Computed values

silver cobalt selenide AgCoSe₂ (space group C2/m); MACE-MPA-0+D3(BJ) (machine-learned potential); V/N: 19.2 Å^3/atom
Al2Te5 (space group Cmc21); r²SCAN+D3(BJ); V/N: 32.9 Å^3/atom
Rh-Ru compound Rh₃Ru (space group Pm-3m); TPSS; V/N: 13.7 Å^3/atom
tin silicide Sn₃Si₂ (space group Imm2); SCAN; V/N: 28.5 Å^3/atom
Zr-In-Al compound Zr₂InAl (space group P4/mmm), (100) biaxial strain, ε = +0.5%; PET-MAD-S 1.6 (machine-learned potential); V/N: 20.7 Å^3/atom
beryllium cadmium zinc sulfide BeCdZn₂S₄ (space group R3m), (0001) biaxial strain, ε = +3%; DFT (r2SCAN); V/N: 20.4 Å^3/atom
VF₂Cl₂ (space group P2/c), 4.5 GPa; r²SCAN+D3(BJ); V/N: 15.9 Å^3/atom
calcium indium vanadium fluoride CaInVF₆ (space group P312); DFT (r2SCAN); V/N: 17.7 Å^3/atom
Mo₄Si₂CN (space group P-3m1); optB86b-vdW; V/N: 12.6 Å^3/atom
InGa₃N₃As (space group Cm), (010) biaxial strain, ε = +3%; hybrid DFT (HSE06); V/N: 15.3 Å^3/atom
AlBN₂ (space group R3m), uniaxial [0001] strain of -1.5%; DFT (r2SCAN); V/N: 8.1 Å^3/atom
sodium ozonide (space group P2₁), uniaxial [001] strain of +0.5%; hybrid DFT (HSE06) (remark: doubtful: it relaxed to a cell whose proportions differ from the given one's by over 8%); V/N: 13.6 Å^3/atom [experimental value: unstrained NaO3 (Imm2): volume = 13.33 Å³/atom (diffraction)]
CaBiS₂Cl (space group C2/m); DFT (PBEsol); V/N: 25.7 Å^3/atom
potassium zinc antimonide K₄ZnSb₂ (space group R-3m); PET-OMAD-S (machine-learned potential); V/N: 41.4 Å^3/atom
Nb₃Ir₂NiZnAl₂ (space group Amm2); hybrid DFT (HSE06); V/N: 15.0 Å^3/atom
Sc-Zr-Rh compound ScZrRh₆ (space group P4/mmm); r²SCAN+SOC; V/N: 15.0 Å^3/atom
rubidium lead iridium hydride RbPbIrH₆ (space group F-43m); SevenNet-0 (machine-learned potential); V/N: 13.3 Å^3/atom
magnesium zinc oxide MgZn₂O₃ (space group I4/mmm); PET-MAD-S 1.6 (machine-learned potential); V/N: 9.6 Å^3/atom
YSeO (space group Cmce); SevenNet-l3i5 (machine-learned potential); V/N: 18.4 Å^3/atom
3R-niobium(IV) selenide; BEEF-vdW; V/N: 23.6 Å^3/atom [experimental value: volume = 21.62 Å³/atom (diffraction)]
Ni-Au-Cu compound NiAu₄Cu₂ (space group I4/mmm); EAM (force field); V/N: 15.7 Å^3/atom
CClN (space group Pmmn), 1.5 GPa; r²SCAN+D3(BJ); V/N: 17.4 Å^3/atom [experimental value: CClN (Pmmn) at ambient pressure: volume = 21.63 Å³/atom (diffraction)]
CdZn3S3Te (space group Cm); DFT (PBEsol); V/N: 22.5 Å^3/atom
Al₄PAs₂Sb (space group Pmm2); GFN1-xTB (tight binding); V/N: 22.3 Å^3/atom